Computed values

Fe13Si3 (Pm-3m, No. 221) was studied in DFT-r2SCAN, where its average volume per atom equals 11.3 Å³/atom.

BaBi2Co2O8 (R-3, No. 148) was studied in r2SCAN+U, where its average volume per atom equals 14.8 Å³/atom.

Ti3Si (P63/mmc, No. 194) was studied in DFT-r2SCAN, where its average volume per atom equals 15.4 Å³/atom.

PtSiS (Pca21) was studied in r2SCAN+rVV10, where its average volume per atom equals 16.2 Å³/atom.

Within r2SCAN+rVV10, InI (Fm-3m) is found to have an average volume per atom of 40.7 Å³/atom. In experiments on InI (Cmcm), the volume is 37.35 Å³/atom (diffraction).

Nb3VB8 (P6/mmm, No. 191) was studied in DFT-r2SCAN, where its average volume per atom equals 8.9 Å³/atom.

ScTi2W2MoC6 (P63/mmc) was studied in DFT-r2SCAN, where its average volume per atom equals 10.4 Å³/atom.

Within r2SCAN+rVV10, HfTaONSe2 (P21, No. 4) is found to have an average volume per atom of 15.7 Å³/atom.

Within r2SCAN+rVV10, Ca2LaY5Te8 (R-3m, No. 166) is found to have an average volume per atom of 30.2 Å³/atom.

Mn3Ta2O8 (I41/a, No. 88) was studied in DFT-r2SCAN, where its average volume per atom equals 11.9 Å³/atom. In experiments on it, the volume is 11.81 Å³/atom (100 K, diffraction).

CaLa2Si2S2 (R-3m) was studied in DFT-r2SCAN, where its average volume per atom equals 23.4 Å³/atom.

Cd2GaF7 (Pnma, No. 62) was studied in DFT-r2SCAN, where its average volume per atom equals 13.0 Å³/atom.

Within r2SCAN+rVV10, HgZn3S4 (P-43m, No. 215) is found to have an average volume per atom of 20.8 Å³/atom.

ZnTi3O7 (Cc, No. 9) was studied in HSEsol, where its average volume per atom equals 9.9 Å³/atom.

Sc3GeSe2 (Immm, No. 71) was studied in DFT-r2SCAN, where its average volume per atom equals 20.7 Å³/atom.

Within DFT-HSE06, MgInAsSe (R3m, No. 160) is found to have an average volume per atom of 27.7 Å³/atom.

Within DFT-r2SCAN, Sc4As3Se (Pm-3m) is found to have an average volume per atom of 20.4 Å³/atom.

TiAuIn (F-43m, No. 216) was studied in DFT-r2SCAN, where its average volume per atom equals 20.7 Å³/atom.

HfTaW2C (P4/mmm, No. 123) was studied in DFT-r2SCAN, where its average volume per atom equals 15.4 Å³/atom.

Be5ZnAs2Se3 (I-4m2, No. 119) was studied in r2SCAN+rVV10, where its average volume per atom equals 16.7 Å³/atom.

Within DFT-r2SCAN, CsPt2As3 (R-3m, No. 166) is found to have an average volume per atom of 30.8 Å³/atom.

Within r2SCAN+rVV10, zincblende ZnSe is found to have an average volume per atom of 22.4 Å³/atom. When it is measured, the volume is 22.55 Å³/atom (diffraction).

PtSn3Se4S4 (P-3m1, No. 164) was studied in r2SCAN+rVV10, where its average volume per atom equals 23.4 Å³/atom.

Within DFT-r2SCAN, Hf2Co (I4/mcm, No. 140) (without spin polarization) is found to have an average volume per atom of 17.8 Å³/atom.

Ba2TiSiN4 (Pca21, No. 29) was studied in DFT-r2SCAN, where its average volume per atom equals 15.9 Å³/atom.

Within DFT-r2SCAN, Mg3HgAs16 (C2, No. 5) is found to have an average volume per atom of 23.9 Å³/atom.

BeGaAsTe (Pna21, No. 33) was studied in r2SCAN+rVV10, where its average volume per atom equals 22.4 Å³/atom.

Within DFT-r2SCAN, ZrNb7 (P4/mmm, No. 123) is found to have an average volume per atom of 18.6 Å³/atom.

Al4SiO8 (P-4m2, No. 115) was studied in DFT-r2SCAN, where its average volume per atom equals 8.9 Å³/atom.

Within DFT-PBEsol, BiTa2O6 (P4/mmm, No. 123) is found to have an average volume per atom of 13.8 Å³/atom.

Within r2SCAN+rVV10, DyInI3Cl (P21/c) is found to have an average volume per atom of 38.7 Å³/atom.

In4Ge4O13F (Imm2, No. 44) was studied in r2SCAN+rVV10, where its average volume per atom equals 10.7 Å³/atom.